TiCuAl4 (Amm2)
functional: LDA
mean atomic volume: 14.4 Å³ per atom

AuLaOSe (P4/nmm)
functional: PBEsol
mean atomic volume: 19.0 Å³ per atom

Mo7Ta (Cmmm)
functional: HISS
mean atomic volume: 15.6 Å³ per atom

LaHI2 (P63/mmc)
functional: optB88-vdW
mean atomic volume: 30.1 Å³ per atom

Al2Ga2N2PAs (Fmm2)
functional: HSE06
mean atomic volume: 15.6 Å³ per atom

In2Mg6N (Fm-3m)
functional: r2SCAN+D4
mean atomic volume: 19.0 Å³ per atom

Au2NaKSe2 (Amm2)
functional: HSE06
mean atomic volume: 29.7 Å³ per atom

MnReAl10 (Imm2)
functional: HSE06
mean atomic volume: 14.4 Å³ per atom

lithium hexafluorotitanate (P-31m)
functional: PBEsol
mean atomic volume: 10.1 Å³ per atom
measured: Li2TiF6 (P42/mnm): volume = 10.64 Å³/atom (diffraction)

Nb6VZr5 (Imm2)
functional: r²SCAN
mean atomic volume: 19.6 Å³ per atom

AgAsO3 (C2/m)
functional: r²SCAN
mean atomic volume: 12.2 Å³ per atom
measured: AgAsO3 (Pca21): volume = 13.57 Å³/atom (diffraction)

Be2PN3 (Cmc21), +1.5% uniaxial strain along [001]
functional: PBEsol
mean atomic volume: 7.9 Å³ per atom